Formula, Space group, Case, lab value, Method, Remark, Result
CsNa2H3, "Immm, no. 71", "V_Cs^0 center, pure-element reservoirs, 30-atom supercell", -, r2SCAN, -, defect formation energy 3.21 eV
Hf4InBi, "Cmmm, no. 65", -, -, PBEsol, -, volume 21.7 Å³ per atom
Sc4BiSbS2, "C2/c, no. 15", -, -, HSE06, -, computed band gap 0.00 eV
ZrRuCoGa, "F-43m, no. 216", "V_Ga^0 center, 32-atom supercell", -, rMS-RPBEl, -, density of states within about 0.4 eV of the Fermi level 0.458 states/eV per atom
Sr2Pt4Al3Si, "C222, no. 21", "V_Pt^0 center (site 3 of 3), 30-atom supercell", -, PBEsol, -, mean outward shift of the defect site's first shell of neighbours -0.059 Å; largest shift of a host atom 0.303 Å
delafossite ScCuO2, "R-3m, no. 166", "La_Sc center, 1/13 substitution", "undoped ScCuO2 (3-layer polytype, R-3m): optical gap 3.88 eV (powder, UV-vis absorption spectra)", HSE06, -, computed widest gap near the Fermi level 3.589 eV; computed gap between filled and empty levels 3.589 eV
elpasolite K2NaCrF6 (110), -, 8.8-Å-thick slab, -, HSE06, -, net moment 0.30 μB per atom
Hf4S2Se5Te, "Pm, no. 6", "V_Te^0 center, pure-element reservoirs, 48-atom supercell", -, rVV10, doubtful, defect formation energy 2.27 eV